Simulation summary

crystal, space group, case, experiment, method, remark, result
tetragonal BST50, "P4/mmm, tetragonal", on the lattice of BaSrHf2O6, "Ba0.5Sr0.5TiO3 (alloy, Pm-3m): optical gap 3.96 eV (film)", rSCAN, -, theoretical band gap 1.98 eV
tetragonal Ti₇C₃N₄, "I4mm, tetragonal", -, -, DFT (r2SCAN), -, volume 9.8 Å³ per atom
cubic silver, "Im-3m, cubic", -, "Ag (Fm-3m): volume 17.05 Å³/atom (293 K, diffraction)", DFT (PBEsol), -, volume 16.8 Å³ per atom
orthorhombic PbSiO₄, "Cmmm, orthorhombic", -, -, hybrid DFT (HSE06), -, theoretical band gap 1.83 eV
wurtzite aluminum nitride, "P6₃mc, hexagonal", -, "band gap 6.1 eV (wurtzite, 0 K)", r²SCAN0, -, theoretical smallest direct gap 6.562 eV
tetragonal sodium magnesium arsenide (NaMgAs), "P4/nmm, tetragonal", -1.2% biaxial strain in the (001) plane, -, PBE0@PBE, -, theoretical smallest direct gap 2.332 eV
GaAl2P3, P3m1, on the lattice of GaAl2As3, -, HSE06@PBE, -, theoretical smallest direct gap 2.008 eV
trigonal TaSiCSn, "P3m1, trigonal", -, -, DFT (LDA), -, density of states within about 0.2 eV of the Fermi level 0.723 states/eV per atom
HfVO4, I41md, -, -, DFT (PBE), -, theoretical band gap 0.00 eV
Pb2TiSnO6, P4/mmm, on the lattice of Ba2TiSnO6, -, DFT (PBE), -, theoretical band gap 1.60 eV
TlI, Fm-3m, -, TlI (Cmcm): band gap 2.8 eV, hybrid DFT (HSE06), -, theoretical band gap 2.44 eV
monoclinic SnHfSiO₆, "P2, monoclinic", +1% uniaxial strain along [010], -, DFT (PBEsol), -, lattice constant a 5.570 Å; lattice constant b 6.373 Å; lattice constant c 5.690 Å; density 3.885 g/cm³; mean distance to the nearest neighbour 1.761 Å; shortest distance from Si to its first shell of neighbours 1.626 Å
hexagonal Ga₂NP, "P-6m2, hexagonal", -, -, DFT (LDA), -, volume 18.8 Å³ per atom
tetragonal barium titanate, "P4mm, tetragonal", at 2.5 GPa, "BaTiO3 (P4mm) at ambient pressure: highest zone-centre phonon 519 cm⁻¹ (polycrystal, Raman)", rigid-ion Morse (force field), doubtful; without LO-TO splitting, top optical phonon 656 cm⁻¹
low quartz (silica), -, -3% biaxial strain in the (0001) plane, "unstrained SiO2 (P3221): highest zone-centre phonon 1157 cm⁻¹ (1.5 K, infrared reflectivity fit)", DFT (PBEsol), without LO-TO splitting, top optical phonon 1133 cm⁻¹
orthorhombic hafnium zirconium titanium oxide (HfZr₂TiO₈), "Cmm2, orthorhombic", -4.5% biaxial strain in the (001) plane, -, DFT (r2SCAN), -, "hole mass (harmonic mean over directions) 2.001 m_e; energy relative to the unstrained cell 62.43 meV/atom; mean in-plane stress, positive in tension -18.71 GPa"
Si4C3Ge, P-4m2, -, -, rSCAN, doubtful: it includes the strain energy of another functional's geometry, energy of formation 0.04 eV per atom
hexagonal platinum antimonide (PtSb), "P6₃/mmc, hexagonal", on the lattice of NiSb, -, DFT (PBE), -, "density of states within about 0.2 eV of the Fermi level 0.323 states/eV per atom; mean Fermi velocity 8.609 10⁵ m/s; Drude plasma energy (mean over directions) 6.940 eV; Drude plasma energy (in the basal plane) 7.021 eV; Drude plasma energy (along c) 6.773 eV; resistivity times mean free path, ρλ (mean over directions) 10.54 10⁻¹⁶ Ω m²"
orthorhombic cesium gold cadmium sulfide (Cs₂Au₄CdS₄), "Ibam, orthorhombic", -, -, vdW-DF-cx, -, mean electron mass 0.35 electron masses
GaB3N2As2, R3m, -, -, DFT (PBEsol), -, energy of formation -0.05 eV per atom
InAlAsSb, Pmm2, on the lattice of GaAlAsSb, -, PET-OMat-S (machine-learned potential), -, lowest optical phonon at the zone centre (negative if imaginary) 38.17 cm⁻¹
orthorhombic lead zirconate, "Amm2, orthorhombic", -1.2% biaxial strain in the (001) plane, unstrained PbZrO3 (Amm2): volume 14.36 Å³/atom (diffraction), DFT (PBE), -, volume 14.8 Å³ per atom
CrTiN2, P4/mmm, -, -, DFT (PBEsol), -, net moment 0.59 μB per atom
rhombohedral scandium indium aluminum nitride (Sc₂In₂AlN₅), "R3m, rhombohedral", "+1.6% biaxial strain in the (0001) plane, other dimensions held", -, PET-OMat-S+D3(BJ) (machine-learned potential), -, "energy relative to the unstrained cell 8.779 meV/atom; mean in-plane stress, positive in tension 7.482 GPa"
orthorhombic Cu₂Ga₂HfSnO₈, "Imm2, orthorhombic", on the lattice of Cu2In2HfSnO8, -, DFT (PBEsol), -, net moment 0.03 μB per atom
orthorhombic tin cadmium oxide (Sn₅CdO₆), "Pmm2, orthorhombic", +0.5% biaxial strain in the (001) plane, -, PBE+D3(BJ), -, longest distance from Cd to its first shell of neighbours 2.357 Å; strain normal to the (001) plane -0.217 %
orthorhombic hafnium vanadium nitride (Hf₃V₂N₅), "Immm, orthorhombic", -, -, DFT (PBEsol), -, density of states within about 0.2 eV of the Fermi level 0.592 states/eV per atom
Sb₃GaSe₄Te₂, -, "2D form, +1.5% biaxial strain in its plane", -, RPBE+D3, doubtful, electron affinity 4.32 eV
orthorhombic tantalum niobium oxide (TaNbO₅), "Pmn2₁, orthorhombic", -, -, DFT (PBEsol), -, longest distance from Nb to its first shell of neighbours 2.218 Å
orthorhombic Nb-Al compound NbAl, "Cmme, orthorhombic", -, -, optB86b-vdW, doubtful: it relaxed to a cell whose proportions differ from the given one's by over 8%, volume 17.1 Å³ per atom
cubic K2SnBr6, Fm-3m, "+1.5% biaxial strain in the (001) plane, other dimensions held", -, DFT (PBEsol), -, "energy relative to the unstrained cell 1.032 meV/atom; mean in-plane stress, positive in tension 0.410 GPa"
tetragonal rubidium triiodide, "I4/mmm, tetragonal", -, -, DFT (PBEsol), -, lattice constant a 4.737 Å; lattice constant c 14.55 Å; density 4.741 g/cm³; mean distance to the nearest neighbour 3.350 Å